First-principles data

Formula & Symmetry & System & Functional & Remark & Result & experimental value \\
\hline
Al₄GaInSb₆ & Pm & neutral gallium on the antimony site (site 4 of 6), 48-atom supercell & DFT (PBEsol) & - & calculated largest energy gap near the Fermi level 0.468 eV; calculated energy separation between the highest filled and lowest empty states 0.000 eV & - \\
chalcopyrite cadmium tin arsenide & - & $\mathrm{Mn_{Cd}}$ center, on 1 of 8 sublattice sites & HSE06 hybrid DFT & - & calculated largest energy gap near the Fermi level 0.214 eV; calculated energy separation between the highest filled and lowest empty states 0.214 eV; M$_{tot}$ per cell 5 μ_B; largest single-site spin moment (m$_{max}$) 4.479 μ_B & undoped CdSnAs2 (chalcopyrite, I-42d): band gap = 0.26 eV (298 K) \\
Cs2PSe5 & P-1 & - & mTASK & - & calculated largest energy gap near the Fermi level 2.505 eV; calculated energy separation between the highest filled and lowest empty states 2.505 eV & - \\
Al3B5N5P3 & Cm & neutral B vacancy (site 1 of 5), 32-atom cell & DD-PBE0 & doubtful: the cell, or its vacuum, may be too small for this result & calculated largest energy gap near the Fermi level 1.663 eV; M$_{tot}$ per cell 0.500 μ_B; largest single-site spin moment (m$_{max}$) 0.084 μ_B & - \\
Cd2Zn2SSe3 & P3m1 & - & DD-r2SCANH & - & calculated largest energy gap near the Fermi level 2.332 eV; calculated energy separation between the highest filled and lowest empty states 2.332 eV & - \\
In$_7$Te$_{10}$ & R32 & - & DD-RSH-CAM & - & calculated largest energy gap near the Fermi level 1.787 eV; calculated energy separation between the highest filled and lowest empty states 1.787 eV & - \\
Ca$_6$ZrSe$_8$ & Fm$\bar{3}$m & $\mathrm{V_{Ca}}^{0}$ center, supercell size: 30 atoms & HSE06 hybrid DFT & - & calculated largest energy gap near the Fermi level 2.361 eV; calculated energy separation between the highest filled and lowest empty states 0.000 eV & - \\
RbGeF$_2$Cl & P2$_1$/m & $\mathrm{Ar_{i}}^{0}$ center, supercell size: 40 atoms & HSE12 & - & calculated largest energy gap near the Fermi level 4.896 eV; calculated energy separation between the highest filled and lowest empty states 4.896 eV & - \\
In$_2$AlP$_2$As & Cm & - & HSE06 hybrid DFT & - & calculated largest energy gap near the Fermi level 1.690 eV; calculated energy separation between the highest filled and lowest empty states 1.690 eV & - \\
Ba2ZnNAs & P21/m & - & HSE06 hybrid DFT & - & calculated largest energy gap near the Fermi level 1.322 eV; calculated energy separation between the highest filled and lowest empty states 1.322 eV & - \\
AlBNP & Pmc2$_1$ & $\mathrm{V_{Al}}^{0}$ center, supercell size: 64 atoms & HSE06 hybrid DFT & doubtful: the moment doesn't fit the electron count, so bands are partly filled on this k-mesh & calculated largest energy gap near the Fermi level 0.923 eV; calculated energy separation between the highest filled and lowest empty states 0.000 eV; M$_{tot}$ per cell 1.5 μ_B; largest single-site spin moment (m$_{max}$) 0.296 μ_B & - \\
OII-hafnia & - & $\mathrm{Ag_{Hf}}$ center, doped with 12.5% silver & HSE06 hybrid DFT & - & calculated largest energy gap near the Fermi level 3.487 eV; calculated energy separation between the highest filled and lowest empty states 1.554 eV; M$_{tot}$ per cell 1 μ_B; largest single-site spin moment (m$_{max}$) 0.290 μ_B & undoped HfO2 (monoclinic, P21/c): band gap = 5.7 eV \\
ordered Ge$_{0.3125}$Si$_{0.6875}$ & P3m1 & - & OFR2 & - & calculated largest energy gap near the Fermi level 0.414 eV; calculated energy separation between the highest filled and lowest empty states 0.414 eV & - \\
ThCoSb & F$\bar{4}$3m & - & HSE06 hybrid DFT & - & calculated largest energy gap near the Fermi level 1.168 eV; calculated energy separation between the highest filled and lowest empty states 1.168 eV & - \\
Cd$_5$ZnSTe$_5$ & Pmm2 & - & DD-PBE0+SOC & - & calculated largest energy gap near the Fermi level 0.889 eV; calculated energy separation between the highest filled and lowest empty states 0.889 eV & - \\
BiSc₂NaO₆ & R3, rhombohedral & - & r2SCAN0 & doubtful & calculated largest energy gap near the Fermi level 4.284 eV & - \\
InGa3Al3N7 & R3m & - & r2SCAN50 & - & calculated largest energy gap near the Fermi level 5.046 eV; calculated energy separation between the highest filled and lowest empty states 5.046 eV & - \\
InGaN2 & Cc & - & HSE06 hybrid DFT & - & calculated largest energy gap near the Fermi level 1.608 eV; calculated energy separation between the highest filled and lowest empty states 1.608 eV & In0.5Ga0.5N (alloy, wurtzite, P63mc): band gap = 1.75 eV (film, 295 K, optical absorption) \\
BaAu$_2$O$_2$ & I4$_1$/amd & - & B3PW91 & - & calculated largest energy gap near the Fermi level 2.996 eV; calculated energy separation between the highest filled and lowest empty states 2.996 eV & - \\
γ-Y2Si2O7 & P21/c & S substituting for O (site 3 of 4), 7.14% S & r2SCANh & - & calculated largest energy gap near the Fermi level 5.849 eV; calculated energy separation between the highest filled and lowest empty states 5.849 eV & - \\
CuBS2 & I-42d & - & PBE0 & - & calculated largest energy gap near the Fermi level 3.488 eV; calculated energy separation between the highest filled and lowest empty states 3.488 eV & band gap = 3.61 eV (powder, UV-Vis diffuse reflectance) \\
Ca2Al2O5 & Ima2 & Sr substituting for Ca, 1 in 8 & HSE06 hybrid DFT & - & calculated largest energy gap near the Fermi level 5.227 eV; calculated energy separation between the highest filled and lowest empty states 5.227 eV & - \\
Zn$_2$GeO$_4$ (zinc germanate) & I4$_1$/amd & $\mathrm{Si_{Ge}}$ center, on 1 of 4 sublattice sites & EV93 & - & calculated largest energy gap near the Fermi level 2.082 eV; calculated energy separation between the highest filled and lowest empty states 2.082 eV & undoped Zn2GeO4 (R-3): band gap = 4.68 eV \\
KNaHgTe$_2$ & I$\bar{4}$m2 & $\mathrm{Te_{Hg}}^{0}$ center, supercell size: 25 atoms & HSE06 hybrid DFT & - & calculated largest energy gap near the Fermi level 1.474 eV; calculated energy separation between the highest filled and lowest empty states 1.474 eV & - \\
Ruddlesden–Popper Sr$_3$Ti$_2$O$_7$ & - & $\mathrm{Mo_{Sr}}$ center (12-fold site), on 1 of 12 sublattice sites & r2SCAN meta-GGA & - & calculated largest energy gap near the Fermi level 2.022 eV; calculated energy separation between the highest filled and lowest empty states 0.184 eV & undoped Sr3Ti2O7 (layered perovskite, I4/mmm): band gap = 3.2 eV \\
Na$_4$MgSi$_2$Se$_6$ & C2 & $\mathrm{Se_{Na}}^{0}$ center (site 1 of 4), supercell size: 26 atoms & TM & - & calculated largest energy gap near the Fermi level 0.965 eV; calculated energy separation between the highest filled and lowest empty states 0.151 eV & undoped Na4MgSi2Se6 (monoclinic, C2): band gap = 2.85 eV \\
LiAgAl$_2$S$_4$ & I$\bar{4}$ & $\mathrm{As_{S}}$ center, on 1 of 16 sublattice sites & r2SCAN meta-GGA & - & calculated largest energy gap near the Fermi level 1.988 eV; calculated energy separation between the highest filled and lowest empty states 0.608 eV & - \\
CuAu-ordered CuInS2 & P-4m2 & Si substituting for S, 1 in 16 & HSE06 hybrid DFT & - & calculated largest energy gap near the Fermi level 0.643 eV; calculated energy separation between the highest filled and lowest empty states 0.643 eV & undoped CuInS2 (chalcopyrite, I-42d): band gap = 1.53 eV (single crystal, 300 K, spectroscopic ellipsometry) \\
Al$_4$CO$_4$ (aluminum tetraoxycarbide) & Cmc2$_1$ & $\mathrm{H_{O}}$ center (site 2 of 3), on 1 of 16 sublattice sites & DD-r2SCANH & - & calculated largest energy gap near the Fermi level 4.501 eV; calculated energy separation between the highest filled and lowest empty states 1.764 eV; M$_{tot}$ per cell 1 μ_B; largest single-site spin moment (m$_{max}$) 0.090 μ_B & - \\
CoAlCl$_6$ & - & $\mathrm{V_{Co}}^{0}$ center in a sheet, supercell size: 32 atoms & HSE06 hybrid DFT & - & calculated largest energy gap near the Fermi level 2.622 eV; calculated energy separation between the highest filled and lowest empty states 0.282 eV; M$_{tot}$ per cell 3 μ_B; largest single-site spin moment (m$_{max}$) 0.335 μ_B & - \\
RbScTe$_2$ & R3m & $\mathrm{Sb_{Te}}$ center (site 2 of 2), on 1 of 14 sublattice sites & HSE06 hybrid DFT & - & calculated largest energy gap near the Fermi level 1.421 eV; calculated energy separation between the highest filled and lowest empty states 0.000 eV & - \\
InGa$_4$BAs$_6$ & P$\bar{4}$m2 & $\mathrm{Al_{In}}$ center, on 1 of 4 sublattice sites & HSE06 hybrid DFT & - & calculated largest energy gap near the Fermi level 1.050 eV; calculated energy separation between the highest filled and lowest empty states 1.050 eV & - \\